[HSE] Sc3C2Br [P-3m1]: calculated band gap Eg = 1.3 eV
[GGA-PBE] CoMn2DyGe2 [P6/mmm]: cell volume per atom = 16 A^3/atom
[PW91] Zr2Nb4C3 [P-3m1] (remark: doubtful: it includes the strain energy of another functional's geometry): ΔHf = -0.6 eV per atom
[r²SCAN] MoTi [Pm-3m], using the WMo cell parameters (remark: without LO-TO splitting): highest Γ-point phonon frequency = 243 cm^-1
[PET-OMAD-S (machine-learned potential)] ordered ZnS0.75Se0.25 [P3m1], ε_biax = +1% in the (0001) plane: energy relative to the unstrained structure = 1.805 meV per atom, direction-averaged in-plane stress σip (positive for tension) = 1.429 GPa
[GLLB-SC] ordered Mg0.5Zn0.5Se [Cm], -1.2% axial strain in the [001] direction: calculated smallest direct gap = 3.270 eV
[rigid-ion Morse (force field)] ordered Mg0.5Zn0.5O [P3m1], ε_biax = +2% in the (11-20) plane (remark: without LO-TO splitting): highest Γ-point phonon frequency = 626 cm^-1
[GGA-PBE] lutetium fluoride [P-3m1]: cell volume per atom = 14 A^3/atom
[PET-OMat-S+D3(BJ) (machine-learned potential)] Mg2BaP2 [P-3m1], ε_biax = +2.25% in the (0001) plane: cell volume per atom = 25 A^3/atom
[GGA-PBEsol] AlIn2YO6 [R3], -0.8% axial strain in the [0001] direction: direction-averaged hole mass mh (harmonic mean) = 2.162 m_0, energy relative to the unstrained structure = 0.517 meV per atom, stress along the uniaxial loading direction (positive for tension) = -1.438 GPa
[MACE-MPA-0 (machine-learned potential)] MgSc2C2 [P-6m2], +1% biaxial strain in the (0001) plane, other dimensions held (remark: without LO-TO splitting): highest Γ-point phonon frequency = 535 cm^-1
[GGA-PBEsol] InBi2N3 [P-3m1]: cell volume per atom = 15 A^3/atom
[GGA-PBEsol] MoW2Si6 [C222], ε_biax = +1.6% in the (100) plane: cell volume per atom = 14 A^3/atom
[GGA-PBEsol] V3Na2S6Te [P-62m]: ΔHf = -1.0 eV per atom
[GGA-PBE] Nb2Li16N8O [R-3], biaxially strained by +1.5% in the (11-20) plane, cell otherwise fixed: average nearest-neighbor distance ⟨dNN⟩ = 2.024 angstrom, minimum distance from O to its nearest neighbors = 1.980 angstrom, longest O bond length in the first coordination shell = 2.074 angstrom
[GGA-PBEsol] Ni3Ir3Mn2 [P4mm]: crystallographic density Dx = 14.68 g/cc, average nearest-neighbor distance ⟨dNN⟩ = 2.519 angstrom, lattice parameter a = 3.718 angstrom, lattice parameter c = 7.057 angstrom, average of the 12 shortest interatomic distances from the Ir site = 2.616 angstrom
[DFT-LDA] lithium fluoride, +1.6% axial strain in the [001] direction: lowest ω_opt(Γ) (< 0 if imaginary) = 299.9 cm^-1, orientationally averaged electronic relative permittivity εr,∞ = 2.116, isotropically averaged refractive index n(λ → ∞) = 1.454, refractive index difference ne − no = 0.004; vs expt.: unstrained LiF (Fm-3m): refractive index = 1.38 (visible); unstrained LiF (rock salt, Fm-3m): electronic permittivity = 1.92
[GGA-PBEsol] MnTiBa2O6 [P4/mmm] (remark: not the ground state): ΔHf = -2.7 eV per atom
[GGA-PBEsol] KRbCr2O3 [R-3m]: cell volume per atom = 24 A^3/atom
[MACE-MPA-0 (machine-learned potential)] CaSrZr2O6 [P4/mmm]: cell volume per atom = 15 A^3/atom
[SevenNet-0 (machine-learned potential)] ZrHf2GeO8 [P2/m]: cell volume per atom = 12 A^3/atom
[PBE0] A-type scandium oxide: calculated smallest direct gap = 6.449 eV; vs expt.: Sc2O3 (Ia-3): band gap = 6.0 eV (approximate)
[PW91] indium fluoride [Pm-3m]: conduction-band effective mass = 0.40 m_0
[GGA-PBE] NbTiO4 [I-4m2], +1.5% axial strain in the [100] direction: cell volume per atom = 13 A^3/atom
[PET-OMat-S (machine-learned potential)] Co4NiMgO8 [F-43m]: cell volume per atom = 10 A^3/atom
[GFN1-xTB (tight binding)] ordered Si0.5Sn0.5 [R-3m]: C44 = 21.50 GPa, VRH Poisson's ratio = 0.356, empirically estimated Vickers hardness = 3.315 GPa, longitudinal acoustic velocity (polycrystalline average) = 4.689 km s⁻¹, isotropic aggregate VS = 2.217 km s⁻¹, Debye temperature derived from elastic moduli = 246.7 K
[GGA-PBEsol] ZnLi3 [Fm-3m], using the Li3Au cell parameters: C44 = 24.73 GPa, VRH Poisson's ratio = 0.348
[GGA-PBE] ordered Cd0.5Zn0.5S0.5Se0.5 [P3m1], biaxially strained by -3% in the (0001) plane, cell otherwise fixed: direction-averaged hole mass mh (harmonic mean) = 0.345 m_0
[HSE06@PBE] HfSSe, 2D sheet: valence band maximum below the vacuum level = 6.2 eV
[PET-OMAD-S (machine-learned potential)] zincblende copper(I) bromide, ε_biax = +2% in the (001) plane: cell volume per atom = 22 A^3/atom; vs expt.: unstrained CuBr (F-43m): volume = 23.09 Å³/atom (diffraction)
[DFT-LDA] VW3S6Se2 [P3m1] (remark: doubtful: it includes the strain energy of another functional's geometry): ΔHf = -0.9 eV per atom
[GGA-PBE] WTa [Amm2]: lattice parameter a = 4.627 angstrom, b = 3.227 angstrom, lattice parameter c = 13.72 angstrom, crystallographic density Dx = 17.75 g/cc, average nearest-neighbor distance ⟨dNN⟩ = 2.761 angstrom, minimum nearest-neighbour distance for W = 2.735 angstrom